First-principles data

Crystal; Symmetry; Case; Theory; Remark; Result; experimental value
Ag1 Cs5 S1 Se2; Cm; -; PBEsol+D3; doubtful: it includes the strain energy of another functional's geometry; energy of mixing ΔE_mix (reference states: Cs5AgSe3 and Cs5AgS3, both in space group P31m) -1.195 meV/atom; -
Mo1 Ta1 W1(0 1 0) slab; Fmm2; 4.6 Å thick film; DFT-PBE; -; "⟨dNN⟩ 2.618 Å; film thickness (nucleus to nucleus) 2.344 Å; closest atom–atom distance 2.549 Å"; -
ordered In0.5Ga0.5As0.5Sb0.5(11-20) slab; R3m; 8.5 Å thick film; MACE-MPA-0 (machine-learned potential); -; surface energy per unit area 0.32 J/m2; -
ordered Mg0.2Zn0.2Cd0.6O; Cm; -; DFT-PBEsol; -; cell volume per atom 14.2 Å^3/atom; -
N7 Ti4 Zr3; C2/m; V_N[0] defect (site 4 of 4), 42-atom simulation cell, with respect to the elemental phases; SevenNet-0 (machine-learned potential); -; energy of formation 3.10 eV; -
Ce1 Cu2 Ge2; I4/mmm; -; MACE-MPA-0 (machine-learned potential); -; cell volume per atom 17.7 Å^3/atom; -
Cd3 Ge1 S4; R3m; In_Ge defect, site fraction 1/4; rSCAN; -; electronic DOS in a window of about ±0.4 eV centered on the Fermi energy 0.080 states/eV per atom; -
copper; -; film with its surfaces parallel to the (001) planes, about 7 Å thick, with aluminum in place of the outermost copper; PBE+D3(BJ); -; electronic DOS in a window of about ±0.2 eV centered on the Fermi energy 0.478 states/eV per atom; -
C4 Mo1 Nb1 Zr2; C2/m; V_C[0] defect (next to 2 Mo, 1 Nb and 3 Zr), 32-atom simulation cell, with respect to the elemental phases; DFT-r2SCAN; doubtful: it includes the strain energy of another functional's geometry; energy of formation 0.13 eV; -
Cd2 F1 N1(11-20) slab; R-3m; 5.2 Å thick film; DFT-PBEsol; -; electronic DOS in a window of about ±0.2 eV centered on the Fermi energy 0.468 states/eV per atom; -
Al2 In1 O6 Sc1; R3; -; DFT-PBEsol; -; B0 186 GPa; -
ordered In0.5Ga1.5O3; Cm; N_O defect (site 1 of 6), dopant: N, 16.7%; DFT-PBE; -; "calculated largest energy gap near the Fermi level 0.899 eV; calculated energy gap between occupied and unoccupied states 0.899 eV"; In0.5Ga1.5O3 (alloy, monoclinic beta-Ga2O3 type (dominant), C2/m): band gap 4.55 eV (film)
LaNi2Ge2; I4/mmm; (100) surface, 8.3 Å film; DFT-PBEsol; -; surface energy per unit area 1.41 J/m2; -
Au1 Pb1 Y1; -; film with its surfaces parallel to the (110) planes, about 10 Å thick, with mercury in place of the outermost gold; DFT-r2SCAN; -; work function Φ 4.35 eV; -
ordered Mg0.25Cd0.75Se0.5Te0.375S0.125; Cm; -; DFT-PBEsol; -; "hole effective mass mh* harmonically averaged over directions 0.270 m_0; energy of mixing ΔE_mix (reference states: MgCd3Se2Te2 and MgCd3Se2S2, both in space group Pm) 8.148 meV/atom"; -
Cu3 Sb1 Se4; I-42m; Zn_Cu defect (site 1 of 2), site fraction 1/12; DFT-PBEsol; -; ΔE_sub -0.61 eV; -
ordered Sn0.5Ge0.5; F-43m; -; DFT-PBE; -; electronic DOS in a window of about ±0.4 eV centered on the Fermi energy 0.047 states/eV per atom; -
Cr1 N4 Ti3(0 1 0) slab; C2/m; 5.9 Å thick film; DFT-PBEsol; -; surface energy per unit area 2.78 J/m2; -
Al6 O13 Sr4; I-43m; -; rigid-ion Morse (force field); -; "Hill shear modulus 19.55 GPa; Young's modulus (Voigt–Reuss–Hill average) 54.12 GPa; elastic constant C11 103.5 GPa; elastic constant C12 65.23 GPa; elastic constant C44 19.83 GPa; ω_max(Γ) of the simulation cell 857.2 cm^-1"; -
ordered Bi2Se0.5S2Te0.5; Cm; -; PBE+D3(BJ); -; effective mass of electrons 0.19 m_0; -
Al1 Ga2 P3(1 0 0) slab; I-4m2; 7.7 Å thick film; DFT-PBEsol; -; EA 4.32 eV; -
In2GaSbAs2; P3m1; (11-20) surface, 6.5 Å film; PW91; doubtful: it includes the strain energy of another functional's geometry; surface energy per unit area 0.40 J/m2; -
Fe1 Ni3 Pd3 V1; P-4m2; -; DFT-PBEsol; -; "electronic DOS in a window of about ±0.4 eV centered on the Fermi energy 0.993 states/eV per atom; spin polarization around the Fermi energy -14.83 %; largest single-site spin moment (m_max) 3.075 μ_B"; -
iridium oxide(0 0 1) slab; P4_2/mnm; 6.4 Å thick film; DFT-PBEsol; doubtful: it includes the strain energy of another functional's geometry; surface energy per unit area 2.55 J/m2; -